First-principles data

1. Sc2UO6 [P42/mnm]: r2SCAN a-axis lattice thermal conductivity at 300 K (r2SCAN, phonon BTE) 9.02 W/m·K, lattice contribution to the thermal conductivity along b at 300 K (Boltzmann transport, r2SCAN meta-GGA) 9.02 W/m·K, phonon thermal conductivity along the c axis at 300 K from r2SCAN Boltzmann transport calculations 8.50 W/m·K, κ-weighted median phonon MFP (r2SCAN, BTE, 300 K) 33.6 nm, r2SCAN-BTE orientationally averaged lattice thermal conductivity at 300 K in the isotopically pure limit 8.87 W/m·K, Γ_4ph/Γ_total of heat-carrying phonons at 300 K (r2SCAN, BTE) 4.2 %
2. N2 Sr1 Zn2 [P3̄m1, #164]: r2SCAN a-axis lattice thermal conductivity at 300 K (r2SCAN, phonon BTE) 8.43 W/m·K, lattice contribution to the thermal conductivity along b at 300 K (Boltzmann transport, r2SCAN meta-GGA) 8.43 W/m·K, phonon thermal conductivity along the c axis at 300 K from r2SCAN Boltzmann transport calculations 8.93 W/m·K, κ-weighted median phonon MFP (r2SCAN, BTE, 300 K) 31.0 nm, r2SCAN-BTE orientationally averaged lattice thermal conductivity at 300 K in the isotopically pure limit 8.80 W/m·K, Γ_4ph/Γ_total of heat-carrying phonons at 300 K (r2SCAN, BTE) 7.3 %
3. chalcopyrite CuGaS₂ [I4̄2d, #122]: r2SCAN a-axis lattice thermal conductivity at 300 K (r2SCAN, phonon BTE) 10.58 W/m·K, lattice contribution to the thermal conductivity along b at 300 K (Boltzmann transport, r2SCAN meta-GGA) 10.58 W/m·K, phonon thermal conductivity along the c axis at 300 K from r2SCAN Boltzmann transport calculations 12.00 W/m·K, κ-weighted median phonon MFP (r2SCAN, BTE, 300 K) 217.6 nm, r2SCAN-BTE orientationally averaged lattice thermal conductivity at 300 K in the isotopically pure limit 11.13 W/m·K, Γ_4ph/Γ_total of heat-carrying phonons at 300 K (r2SCAN, BTE) 13.6 % [observed: thermal conductivity = 9.3 W/(m K) (295 K)]
4. InSe3 [P1]: r2SCAN+rVV10 a-axis lattice thermal conductivity at 300 K (r2SCAN, phonon BTE) 2.06 W/m·K, lattice contribution to the thermal conductivity along b at 300 K (Boltzmann transport, r2SCAN meta-GGA) 0.60 W/m·K, phonon thermal conductivity along the c axis at 300 K from r2SCAN Boltzmann transport calculations 0.88 W/m·K, κ-weighted median phonon MFP (r2SCAN, BTE, 300 K) 14.2 nm, r2SCAN-BTE orientationally averaged lattice thermal conductivity at 300 K in the isotopically pure limit 1.15 W/m·K, Γ_4ph/Γ_total of heat-carrying phonons at 300 K (r2SCAN, BTE) 11.0 %
5. Zr3SnO8 [P-43m]: r2SCAN a-axis lattice thermal conductivity at 300 K (r2SCAN, phonon BTE) 4.17 W/m·K, lattice contribution to the thermal conductivity along b at 300 K (Boltzmann transport, r2SCAN meta-GGA) 4.17 W/m·K, phonon thermal conductivity along the c axis at 300 K from r2SCAN Boltzmann transport calculations 4.17 W/m·K, κ-weighted median phonon MFP (r2SCAN, BTE, 300 K) 6.3 nm, r2SCAN-BTE orientationally averaged lattice thermal conductivity at 300 K in the isotopically pure limit 4.19 W/m·K, Γ_4ph/Γ_total of heat-carrying phonons at 300 K (r2SCAN, BTE) 11.3 %
6. MgIn2Se2S2 [R-3m]: r2SCAN+rVV10 a-axis lattice thermal conductivity at 300 K (r2SCAN, phonon BTE) 11.11 W/m·K, lattice contribution to the thermal conductivity along b at 300 K (Boltzmann transport, r2SCAN meta-GGA) 11.11 W/m·K, phonon thermal conductivity along the c axis at 300 K from r2SCAN Boltzmann transport calculations 1.63 W/m·K, κ-weighted median phonon MFP (r2SCAN, BTE, 300 K) 56.1 nm, r2SCAN-BTE orientationally averaged lattice thermal conductivity at 300 K in the isotopically pure limit 8.10 W/m·K, Γ_4ph/Γ_total of heat-carrying phonons at 300 K (r2SCAN, BTE) 13.7 %
7. Cu2 S2 Sn1 Te1 [Imm2, #44]: r2SCAN a-axis lattice thermal conductivity at 300 K (r2SCAN, phonon BTE) 5.55 W/m·K, lattice contribution to the thermal conductivity along b at 300 K (Boltzmann transport, r2SCAN meta-GGA) 4.56 W/m·K, phonon thermal conductivity along the c axis at 300 K from r2SCAN Boltzmann transport calculations 4.58 W/m·K, κ-weighted median phonon MFP (r2SCAN, BTE, 300 K) 98.0 nm, r2SCAN-BTE orientationally averaged lattice thermal conductivity at 300 K in the isotopically pure limit 4.96 W/m·K, Γ_4ph/Γ_total of heat-carrying phonons at 300 K (r2SCAN, BTE) 17.9 %
8. Bi1 Sb1 Te3 [P2/m, #10]: r2SCAN+rVV10 a-axis lattice thermal conductivity at 300 K (r2SCAN, phonon BTE) 1.87 W/m·K, lattice contribution to the thermal conductivity along b at 300 K (Boltzmann transport, r2SCAN meta-GGA) 1.76 W/m·K, phonon thermal conductivity along the c axis at 300 K from r2SCAN Boltzmann transport calculations 0.59 W/m·K, κ-weighted median phonon MFP (r2SCAN, BTE, 300 K) 30.7 nm, r2SCAN-BTE orientationally averaged lattice thermal conductivity at 300 K in the isotopically pure limit 1.39 W/m·K, Γ_4ph/Γ_total of heat-carrying phonons at 300 K (r2SCAN, BTE) 7.7 % [observed: Bi1 Sb1 Te3 (R-3m): thermal conductivity = 0.6 W/(m K) (single crystal, in the basal plane, 298 K, lattice part, p-type), thermal conductivity = 1 W/(m K) (lattice part, p-type)]
9. Bi1 O8 P2 Sc1 [I4̄m2, #119]: r2SCAN a-axis lattice thermal conductivity at 300 K (r2SCAN, phonon BTE) 3.10 W/m·K, lattice contribution to the thermal conductivity along b at 300 K (Boltzmann transport, r2SCAN meta-GGA) 3.10 W/m·K, phonon thermal conductivity along the c axis at 300 K from r2SCAN Boltzmann transport calculations 4.41 W/m·K, κ-weighted median phonon MFP (r2SCAN, BTE, 300 K) 13.0 nm, r2SCAN-BTE orientationally averaged lattice thermal conductivity at 300 K in the isotopically pure limit 3.55 W/m·K, Γ_4ph/Γ_total of heat-carrying phonons at 300 K (r2SCAN, BTE) 8.7 %
10. Ra5Ta4O15 [P-3m1]: r2SCAN a-axis lattice thermal conductivity at 300 K (r2SCAN, phonon BTE) 3.08 W/m·K, lattice contribution to the thermal conductivity along b at 300 K (Boltzmann transport, r2SCAN meta-GGA) 3.08 W/m·K, phonon thermal conductivity along the c axis at 300 K from r2SCAN Boltzmann transport calculations 2.22 W/m·K, κ-weighted median phonon MFP (r2SCAN, BTE, 300 K) 27.2 nm, r2SCAN-BTE orientationally averaged lattice thermal conductivity at 300 K in the isotopically pure limit 2.80 W/m·K, Γ_4ph/Γ_total of heat-carrying phonons at 300 K (r2SCAN, BTE) 7.5 %
11. Cl4 Gd1 Li1 [I4₁/a, #88]: r2SCAN+rVV10 (remark: without scattering by spins) a-axis lattice thermal conductivity at 300 K (r2SCAN, phonon BTE) 1.55 W/m·K, lattice contribution to the thermal conductivity along b at 300 K (Boltzmann transport, r2SCAN meta-GGA) 1.55 W/m·K, phonon thermal conductivity along the c axis at 300 K from r2SCAN Boltzmann transport calculations 1.76 W/m·K, r2SCAN-BTE orientationally averaged lattice thermal conductivity at 300 K in the isotopically pure limit 1.63 W/m·K, LTC in the direction of easiest heat flow at 300 K from the phonon Boltzmann equation at the r2SCAN level 1.76 W/m·K
12. Ba1 Ge3 O4 [P6̄2c, #190]: r2SCAN a-axis lattice thermal conductivity at 300 K (r2SCAN, phonon BTE) 2.82 W/m·K, lattice contribution to the thermal conductivity along b at 300 K (Boltzmann transport, r2SCAN meta-GGA) 2.82 W/m·K, phonon thermal conductivity along the c axis at 300 K from r2SCAN Boltzmann transport calculations 12.98 W/m·K, κ-weighted median phonon MFP (r2SCAN, BTE, 300 K) 67.2 nm, r2SCAN-BTE orientationally averaged lattice thermal conductivity at 300 K in the isotopically pure limit 6.28 W/m·K, Γ_4ph/Γ_total of heat-carrying phonons at 300 K (r2SCAN, BTE) 4.9 %
13. C2 La2 N4 O1 [C2/c, #15]: r2SCAN a-axis lattice thermal conductivity at 300 K (r2SCAN, phonon BTE) 3.38 W/m·K, lattice contribution to the thermal conductivity along b at 300 K (Boltzmann transport, r2SCAN meta-GGA) 3.47 W/m·K, phonon thermal conductivity along the c axis at 300 K from r2SCAN Boltzmann transport calculations 3.74 W/m·K, κ-weighted median phonon MFP (r2SCAN, BTE, 300 K) 31.9 nm, r2SCAN-BTE orientationally averaged lattice thermal conductivity at 300 K in the isotopically pure limit 3.53 W/m·K, Γ_4ph/Γ_total of heat-carrying phonons at 300 K (r2SCAN, BTE) 8.2 %
14. tetragonal SrWO₄: r2SCAN a-axis lattice thermal conductivity at 300 K (r2SCAN, phonon BTE) 3.17 W/m·K, lattice contribution to the thermal conductivity along b at 300 K (Boltzmann transport, r2SCAN meta-GGA) 3.17 W/m·K, phonon thermal conductivity along the c axis at 300 K from r2SCAN Boltzmann transport calculations 3.02 W/m·K, κ-weighted median phonon MFP (r2SCAN, BTE, 300 K) 19.4 nm, r2SCAN-BTE orientationally averaged lattice thermal conductivity at 300 K in the isotopically pure limit 3.14 W/m·K, Γ_4ph/Γ_total of heat-carrying phonons at 300 K (r2SCAN, BTE) 5.9 % [observed: thermal conductivity = 3.133 W/(m K) (in the basal plane, 303.15 K, laser flash diffusivity with DSC specific heat), thermal conductivity = 2.95 W/(m K) (along c, at 303 K, by the laser flash method, on a single crystal)]
15. ordered Mg₀.₇₅Zn₀.₂₅O [Cm, #8]: r2SCAN a-axis lattice thermal conductivity at 300 K (r2SCAN, phonon BTE) 31.83 W/m·K, lattice contribution to the thermal conductivity along b at 300 K (Boltzmann transport, r2SCAN meta-GGA) 41.40 W/m·K, phonon thermal conductivity along the c axis at 300 K from r2SCAN Boltzmann transport calculations 30.68 W/m·K, κ-weighted median phonon MFP (r2SCAN, BTE, 300 K) 66.9 nm, r2SCAN-BTE orientationally averaged lattice thermal conductivity at 300 K in the isotopically pure limit 37.07 W/m·K, Γ_4ph/Γ_total of heat-carrying phonons at 300 K (r2SCAN, BTE) 5.0 %
16. wolframite-type ScNbO₄ [P2/c, #13]: r2SCAN a-axis lattice thermal conductivity at 300 K (r2SCAN, phonon BTE) 8.79 W/m·K, lattice contribution to the thermal conductivity along b at 300 K (Boltzmann transport, r2SCAN meta-GGA) 5.70 W/m·K, phonon thermal conductivity along the c axis at 300 K from r2SCAN Boltzmann transport calculations 10.47 W/m·K, κ-weighted median phonon MFP (r2SCAN, BTE, 300 K) 22.7 nm, r2SCAN-BTE orientationally averaged lattice thermal conductivity at 300 K in the isotopically pure limit 8.33 W/m·K, Γ_4ph/Γ_total of heat-carrying phonons at 300 K (r2SCAN, BTE) 3.9 %
17. Au2 S2 Sr1 [I4₁/amd, #141]: r2SCAN a-axis lattice thermal conductivity at 300 K (r2SCAN, phonon BTE) 1.92 W/m·K, lattice contribution to the thermal conductivity along b at 300 K (Boltzmann transport, r2SCAN meta-GGA) 1.92 W/m·K, phonon thermal conductivity along the c axis at 300 K from r2SCAN Boltzmann transport calculations 1.37 W/m·K, κ-weighted median phonon MFP (r2SCAN, BTE, 300 K) 14.7 nm, r2SCAN-BTE orientationally averaged lattice thermal conductivity at 300 K in the isotopically pure limit 1.74 W/m·K, Γ_4ph/Γ_total of heat-carrying phonons at 300 K (r2SCAN, BTE) 24.9 %
18. Li2ZnGeSe4 [Pc]: r2SCAN a-axis lattice thermal conductivity at 300 K (r2SCAN, phonon BTE) 4.69 W/m·K, lattice contribution to the thermal conductivity along b at 300 K (Boltzmann transport, r2SCAN meta-GGA) 4.24 W/m·K, phonon thermal conductivity along the c axis at 300 K from r2SCAN Boltzmann transport calculations 4.35 W/m·K, κ-weighted median phonon MFP (r2SCAN, BTE, 300 K) 88.7 nm, r2SCAN-BTE orientationally averaged lattice thermal conductivity at 300 K in the isotopically pure limit 4.41 W/m·K, Γ_4ph/Γ_total of heat-carrying phonons at 300 K (r2SCAN, BTE) 11.7 %
19. Cd4BeTe5 [I-4]: r2SCAN a-axis lattice thermal conductivity at 300 K (r2SCAN, phonon BTE) 4.04 W/m·K, lattice contribution to the thermal conductivity along b at 300 K (Boltzmann transport, r2SCAN meta-GGA) 4.04 W/m·K, phonon thermal conductivity along the c axis at 300 K from r2SCAN Boltzmann transport calculations 3.48 W/m·K, κ-weighted median phonon MFP (r2SCAN, BTE, 300 K) 159.0 nm, r2SCAN-BTE orientationally averaged lattice thermal conductivity at 300 K in the isotopically pure limit 3.90 W/m·K, Γ_4ph/Γ_total of heat-carrying phonons at 300 K (r2SCAN, BTE) 17.1 %
20. ordered Cd₀.₅Zn₀.₅Te [I4̄2d, #122]: r2SCAN a-axis lattice thermal conductivity at 300 K (r2SCAN, phonon BTE) 5.62 W/m·K, lattice contribution to the thermal conductivity along b at 300 K (Boltzmann transport, r2SCAN meta-GGA) 5.62 W/m·K, phonon thermal conductivity along the c axis at 300 K from r2SCAN Boltzmann transport calculations 5.20 W/m·K, κ-weighted median phonon MFP (r2SCAN, BTE, 300 K) 157.8 nm, r2SCAN-BTE orientationally averaged lattice thermal conductivity at 300 K in the isotopically pure limit 5.56 W/m·K, Γ_4ph/Γ_total of heat-carrying phonons at 300 K (r2SCAN, BTE) 19.0 % [observed: Cd0.5Zn0.5Te (alloy, F-43m): thermal conductivity = 2.473 W/(m K) (295 K, photopyroelectric diffusivity and effusivity)]
21. Mg2 S3 Zn1 [Cc, #9]: r2SCAN a-axis lattice thermal conductivity at 300 K (r2SCAN, phonon BTE) 13.49 W/m·K, lattice contribution to the thermal conductivity along b at 300 K (Boltzmann transport, r2SCAN meta-GGA) 11.65 W/m·K, phonon thermal conductivity along the c axis at 300 K from r2SCAN Boltzmann transport calculations 13.67 W/m·K, κ-weighted median phonon MFP (r2SCAN, BTE, 300 K) 112.9 nm, r2SCAN-BTE orientationally averaged lattice thermal conductivity at 300 K in the isotopically pure limit 13.29 W/m·K, Γ_4ph/Γ_total of heat-carrying phonons at 300 K (r2SCAN, BTE) 7.9 %
22. orthorhombic BaCu₂Se₂: r2SCAN+rVV10 a-axis lattice thermal conductivity at 300 K (r2SCAN, phonon BTE) 0.75 W/m·K, lattice contribution to the thermal conductivity along b at 300 K (Boltzmann transport, r2SCAN meta-GGA) 1.02 W/m·K, phonon thermal conductivity along the c axis at 300 K from r2SCAN Boltzmann transport calculations 0.83 W/m·K, κ-weighted median phonon MFP (r2SCAN, BTE, 300 K) 14.1 nm, r2SCAN-BTE orientationally averaged lattice thermal conductivity at 300 K in the isotopically pure limit 0.87 W/m·K, Γ_4ph/Γ_total of heat-carrying phonons at 300 K (r2SCAN, BTE) 13.0 % [observed: thermal conductivity = 1.06 W/(m K) (polycrystal, 97% dense, 303 K, laser flash), thermal conductivity = 0.68 W/(m K) (polycrystal, 94% dense, 295 K, laser flash)]
23. PbSb2O6-type CaSb₂O₆ [P3̄1m, #162]: r2SCAN a-axis lattice thermal conductivity at 300 K (r2SCAN, phonon BTE) 16.66 W/m·K, lattice contribution to the thermal conductivity along b at 300 K (Boltzmann transport, r2SCAN meta-GGA) 16.66 W/m·K, phonon thermal conductivity along the c axis at 300 K from r2SCAN Boltzmann transport calculations 6.12 W/m·K, κ-weighted median phonon MFP (r2SCAN, BTE, 300 K) 45.4 nm, r2SCAN-BTE orientationally averaged lattice thermal conductivity at 300 K in the isotopically pure limit 13.31 W/m·K, Γ_4ph/Γ_total of heat-carrying phonons at 300 K (r2SCAN, BTE) 3.9 %
24. Cu1 Hg1 Se2 [I4̄2d, #122]: r2SCAN (remark: without scattering by electrons; metallic, and in good metals electrons carry most of the heat; the lattice part leaves out scattering by electrons, so may be too high) a-axis lattice thermal conductivity at 300 K (r2SCAN, phonon BTE) 1.49 W/m·K, lattice contribution to the thermal conductivity along b at 300 K (Boltzmann transport, r2SCAN meta-GGA) 1.49 W/m·K, phonon thermal conductivity along the c axis at 300 K from r2SCAN Boltzmann transport calculations 1.60 W/m·K, r2SCAN-BTE orientationally averaged lattice thermal conductivity at 300 K in the isotopically pure limit 1.53 W/m·K, LTC in the direction of easiest heat flow at 300 K from the phonon Boltzmann equation at the r2SCAN level 1.60 W/m·K